We ran r2SCAN on the (10$\bar{1}$) surface of LaSr$_{5}$O$_{6}$ (C2/m, #12) (remark: on (10−1), next to O and Sr) and found that its H$_{2}$ dissociation barrier starting from the gas-phase molecule at the r2SCAN level is 0.44 eV, its r2SCAN final-state (FS) energy of H$_{2}$ split into neighbouring adsorbates is 0.40 eV and its r2SCAN saddle-point energy for H$_{2}$ dissociation is 0.44 eV.
When Ca2Ga2O2Se3 (Pbcn) is calculated with HSE06, the theoretical minimum direct energy gap is 2.89 eV, the theoretical E$_{g}$ (with SOC) is 2.84 eV, the ρ$_{calc}$ is 3.67 g/cm^3 and the E$_{hull}$ (compound itself excluded from the hull) is 144 meV atom⁻¹.
When ZnSc$_{6}$Te$_{2}$ (Pnma, #62) is calculated with r²SCAN+rVV10, the ρ$_{calc}$ is 4.74 g/cm^3, the E$_{hull}$ (compound itself excluded from the hull) is 7 meV atom⁻¹, the crystal binding energy relative to isolated atoms is 4.28 eV/atom and the D(E$_{F}$) is 0.86 per eV per atom.
When Mo$_{2}$Te$_{3}$Se (P$\bar{6}$m2, #187) is calculated with r²SCAN+rVV10, the bulk modulus B$_{0}$ is 42 GPa.
When BaCa6O(PO4)4 (R-3m) is calculated with r2SCAN, the ρ$_{calc}$ is 3.54 g/cm^3, the E$_{hull}$ (compound itself excluded from the hull) is -22 meV atom⁻¹ and the crystal binding energy relative to isolated atoms is 5.88 eV/atom.
When ZnMgCa (Amm2, #38) is calculated with r2SCAN, the ρ$_{calc}$ is 3.03 g/cm^3, the E$_{hull}$ (compound itself excluded from the hull) is 42 meV atom⁻¹, the crystal binding energy relative to isolated atoms is 1.94 eV/atom and the D(E$_{F}$) is 0.56 per eV per atom.
We ran r2SCAN on Al$_{6}$BeZr$_{24}$N$_{12}$ (Amm2, #38) (spin-restricted) and found that its ρ$_{calc}$ is 6.21 g/cm^3, its crystal binding energy relative to isolated atoms is 6.28 eV/atom and its D(E$_{F}$) is 0.39 per eV per atom.
We ran r2SCAN on the (100) surface of CuGe$_{12}$Si$_{16}$P$_{3}$ (P1, #1) (remark: may be polar) and found that its E$_{surf}$ is 1.23 J/m².
When pyrite-type copper diselenide is calculated with r²SCAN+rVV10, the theoretical E$_{g}$ is 0.00 eV. As measured, it has a band gap of 0 eV (a metal, no gap).
We ran r2SCAN on GaSr$_{2}$O$_{4}$ (I4/mmm, #139) and found that its ρ$_{calc}$ is 5.38 g/cm^3, its E$_{hull}$ (compound itself excluded from the hull) is 97 meV atom⁻¹, its crystal binding energy relative to isolated atoms is 4.99 eV/atom and its D(E$_{F}$) is 0.44 per eV per atom.
When the (100) surface of Ti$_{4}$C$_{3}$N (Pm$\bar{3}$m, #221) is calculated with RPBE, the H adsorption energy (RPBE) is -0.15 eV, the RPBE E$_{ad}$(OH) is 0.018 eV and the RPBE adsorption energy of H relative to that of OH is -0.17 eV.
When HgGa4Sb4Te (R3m) is calculated with r2SCAN, the average volume per atom is 30.0 Å³/atom.
When Sc2CuGa3 (Pmm2) is calculated with r²SCAN+rVV10, the ρ$_{calc}$ is 5.97 g/cm^3, the E$_{hull}$ (compound itself excluded from the hull) is 30 meV atom⁻¹, the crystal binding energy relative to isolated atoms is 4.22 eV/atom and the D(E$_{F}$) is 0.58 per eV per atom.
When a dilute V solute in FeSi (Pm-3m) is calculated with r2SCAN, the enthalpy of solution of V is -0.50 eV, the V solution enthalpy at saturation is 0.30 eV and the ΔV$_{rel}$(V) is 2.6 Å^3.
We ran HSE06 on TaBaRbS$_{4}$ (Pnma, #62) and found that its theoretical minimum direct energy gap is 3.43 eV and its theoretical E$_{g}$ (with SOC) is 3.42 eV.
When ScTe$_{2}$ (P$\bar{3}$m1, #164) is calculated with r²SCAN+rVV10, the average volume per atom is 30.2 Å³/atom.